Simulation summary

DFT (PBEsol) run on monoclinic ZrO2 (P21/c), Cd_Zr, 1 in every 8 substituted finished: calculated widest gap near the Fermi level = 3.552 eV, calculated gap between filled and empty levels = 0.000 eV [measured: undoped ZrO2 (P21/c): band gap = 5.5 eV]
HSE12s run on Fe6Co5Ni, (10-10) film, about 10 Å thick ({211} on the underlying cubic axes) finished: density of states within about 0.2 eV of the Fermi level = 0.137 states/eV per atom, spin polarisation near the Fermi level = 48.23 %, largest spin moment on one atom = 3.580 μB
HSE06 hybrid DFT run on ZrS2, vanadium dopant on a zirconium site in a sheet, 25% V doping finished: calculated widest gap near the Fermi level = 0.735 eV, net spin moment of the cell = 1 μB, largest spin moment on one atom = 1.411 μB
r2SCAN meta-GGA run on WO2 (Fm-3m), (110)-oriented surface, 5.2 Å thick film finished: calculated band gap = 0.00 eV
rVV10 run on MnS6F2 (C2/m), nanosheet, thickness of 2 layers (remark: not the ground state) finished: largest spin moment on one atom = 4.276 μB
PET-OMat-S (machine-learned potential) run on Sc2CrF8 (C2/m) (remark: without LO-TO splitting) finished: top optical phonon = 582 cm⁻¹
HSEsol run on Sc3C2Sb (P63/mmc), W_Sc (3-fold site), 1 in every 18 substituted (remark: doubtful: the cells may differ in a second way, such as a distortion that only some of them made, so their differences needn't come from the stated change) finished: density of states within about 0.4 eV of the Fermi level = 0.238 states/eV per atom
MS-B86bl run on beta-Ge3N4, Ni_Ge, 16.7% Ni doping finished: net spin moment of the cell = 2.083 μB, largest spin moment on one atom = 1.216 μB
r2SCAN meta-GGA run on tetragonal PbTiO3 (P4mm), Ga_Pb, 16.7% Ga doping finished: lattice constant a = 3.832 Å, lattice constant c = 4.500 Å, change in volume per atom = 1.243 %
vdW-DF3-opt2 run on Mg2RhIn3 (Pmma), neutral H interstitial, 24-atom cell, from the pure elements (remark: doubtful: it includes the strain energy of another functional's geometry) finished: defect formation energy = 1.05 eV
r2SCAN meta-GGA run on VPd2Cu (P4/mmm) (remark: doubtful) finished: mean Fermi velocity = 3.426 10⁵ m/s
HSE06 hybrid DFT run on CaZn2GaSi (I-4m2), (100)-oriented surface, 4.0 Å thick film (remark: doubtful) finished: density of states within about 0.2 eV of the Fermi level = 0.314 states/eV per atom
HSE06 hybrid DFT run on V4Ru4Ni5 (I4/m), (100)-oriented surface, 4.6 Å thick film (remark: doubtful: it includes the strain energy of another functional's geometry) finished: surface energy = 2.95 J/m²
MACE-MPA-0 (machine-learned potential) run on Ti2TaMo2 (R-3m) finished: bulk modulus = 190 GPa
HISS run on Mn3Ga2Al (Cmmm), (100)-oriented surface, 3.8 Å thick film finished: density of states within about 0.2 eV of the Fermi level = 0.266 states/eV per atom, spin polarisation near the Fermi level = 27.65 %, largest spin moment on one atom = 4.337 μB
r2SCAN meta-GGA run on TiP-type MoC, In_Mo (site 1 of 2), 1 in every 16 substituted finished: substitution energy = 5.45 eV